{"formula": "InF3", "sg": "Pm-3m, #221", "xc": "PET-OMat-S (machine-learned potential)", "atomic volume [A^3/atom]": 18.4, "expt.": "InF3 (R-3c): volume 15.19 Å³/atom (diffraction)"}
{"formula": "CsRbO", "sg": "F-43m, #216", "xc": "SevenNet-l3i5 (machine-learned potential)", "atomic volume [A^3/atom]": 29.4}
{"formula": "rhombohedral perovskite KNbO3", "xc": "PET-OMAD-S (machine-learned potential)", "atomic volume [A^3/atom]": 12.9, "expt.": "KNbO3 (P4mm): volume 12.98 Å³/atom (diffraction)"}
{"formula": "LiLaZn4Ge4", "sg": "P4mm, #99", "xc": "MACE-MPA-0 (machine-learned potential)", "atomic volume [A^3/atom]": 19.7}
{"formula": "SnSi4C5", "sg": "I-4m2, #119", "xc": "PBEsol+D3", "atomic volume [A^3/atom]": 11.4}
{"formula": "Mg2CrSO8", "sg": "Amm2, #38", "xc": "PBE+U", "atomic volume [A^3/atom]": 12.2}
{"formula": "Ti3PtSi4", "sg": "Pm, #6", "case": "uniaxial strain ∥ [001]: -1.5%", "xc": "DFT-PBEsol", "atomic volume [A^3/atom]": 14.5}
{"formula": "RbCl", "sg": "Pm-3m", "case": "-1% biaxial strain in the (110) plane", "xc": "DFT-PBE", "atomic volume [A^3/atom]": 31.8, "expt.": "unstrained RbCl (Fm-3m): volume 35.63 Å³/atom (diffraction)"}
{"formula": "CoPt", "sg": "Pm-3m, #221", "xc": "MEAM (force field)", "atomic volume [A^3/atom]": 13.2, "expt.": "CoPt (P4/mmm): volume 13.34 Å³/atom (diffraction)"}
{"formula": "AuCuSn2", "sg": "P3m1, #156", "case": "(0001) in-plane biaxial strain of -2.4%", "xc": "DFT-r2SCAN", "atomic volume [A^3/atom]": 20.1}
{"formula": "cubic PbHfO3", "sg": "Pm-3m, #221", "case": "P = 12 GPa", "xc": "DFT-PBE", "atomic volume [A^3/atom]": 13.4, "expt.": "PbHfO3 (Pbam) at ambient pressure: volume 14.10 Å³/atom (100 K, diffraction)"}
{"formula": "Sr2HfTiO6", "sg": "P4/mmm, #123", "case": "P = 9 GPa", "xc": "MACE-MPA-0 (machine-learned potential)", "atomic volume [A^3/atom]": 12.6}
{"formula": "NiCu3", "sg": "C2/m, #12", "case": "(001) in-plane biaxial strain of +0.75%", "xc": "DFT-PBEsol", "atomic volume [A^3/atom]": 11.1}
{"formula": "cubic perovskite YAlO3", "case": "P = 10 GPa", "xc": "DFT-PBE", "atomic volume [A^3/atom]": 9.8, "expt.": "YAlO3 (P63/mmc) at ambient pressure: volume 12.34 Å³/atom (diffraction)"}
{"formula": "PtCuAl", "sg": "F-43m, #216", "xc": "EAM (force field)", "atomic volume [A^3/atom]": 15.3}
{"formula": "Au2Cu2In3Sn", "sg": "Pmm2, #25", "case": "(010) in-plane biaxial strain of +2%", "xc": "DFT-r2SCAN", "atomic volume [A^3/atom]": 19.8}
{"formula": "orthorhombic Cu2GeSe3", "sg": "Imm2, #44", "case": "(001) in-plane biaxial strain of -1.5%", "xc": "PET-OMat-S (machine-learned potential)", "atomic volume [A^3/atom]": 22.1, "expt.": "unstrained Cu2GeSe3 (Cc): volume 21.48 Å³/atom (293 K, diffraction)"}
{"formula": "Sn3Si", "sg": "P3m1, #156", "xc": "SevenNet-0 (machine-learned potential)", "atomic volume [A^3/atom]": 31.8}
{"formula": "Hf3SiO8", "sg": "C2/m, #12", "case": "(010) in-plane biaxial strain of +1%", "xc": "DFT-PBE", "atomic volume [A^3/atom]": 11.6}
{"formula": "chalcopyrite AgAlSe2", "case": "P = 1.5 GPa", "xc": "DFT-PBEsol", "atomic volume [A^3/atom]": 23.6, "expt.": "AgAlSe2 (I-42d) at ambient pressure: volume 23.83 Å³/atom (diffraction)"}
{"formula": "ZnSiO3", "sg": "Imm2, #44", "case": "initial space group Cm", "xc": "MACE-MPA-0 (machine-learned potential)", "atomic volume [A^3/atom]": 9.2, "expt.": "ZnSiO3 (C2/c): volume 11.05 Å³/atom (diffraction)"}
{"formula": "TaSi3C4", "sg": "P3m1, #156", "xc": "DFT-r2SCAN", "atomic volume [A^3/atom]": 11.3}
{"formula": "HfGeSi2O8", "sg": "Pm", "xc": "MACE-MPA-0 (machine-learned potential)", "atomic volume [A^3/atom]": 9.5}
{"formula": "BTiN2Cl", "sg": "I-4m2, #119", "xc": "DFT-PBEsol", "atomic volume [A^3/atom]": 11.8}
{"formula": "InAlPAs", "sg": "Pmm2", "xc": "DFT-PBE", "atomic volume [A^3/atom]": 24.8}
{"formula": "elpasolite (K2NaAlF6)", "case": "(111) in-plane biaxial strain of +1.5%", "xc": "PBE+D3", "atomic volume [A^3/atom]": 14.3, "expt.": "unstrained K2NaAlF6 (Fm-3m): volume 13.36 Å³/atom (diffraction)"}
{"formula": "Ge3Si5", "sg": "Cmm2, #35", "xc": "AM05", "atomic volume [A^3/atom]": 21.1}
{"formula": "AlTaO4", "sg": "C2/m", "case": "-2.4% biaxial strain in the (001) plane", "xc": "PET-OMAD-S (machine-learned potential)", "atomic volume [A^3/atom]": 11.4, "expt.": "unstrained AlTaO4 (C2/m): volume 11.73 Å³/atom (diffraction)"}
{"formula": "TaW3S8", "sg": "Pmm2", "case": "at 8 GPa", "xc": "PBE+D3(BJ)", "atomic volume [A^3/atom]": 16.0}
{"formula": "Y2ScInN4", "sg": "R3m, #160", "xc": "PET-MAD-S 1.6+D3(BJ) (machine-learned potential)", "atomic volume [A^3/atom]": 13.1}
{"formula": "V2Se5", "sg": "I4/mmm, #139", "case": "P = 6 GPa", "xc": "DFT-PBEsol", "atomic volume [A^3/atom]": 23.0}
{"formula": "Ga3PAs2", "sg": "I-4m2, #119", "xc": "DFT (LDA)", "atomic volume [A^3/atom]": 21.3}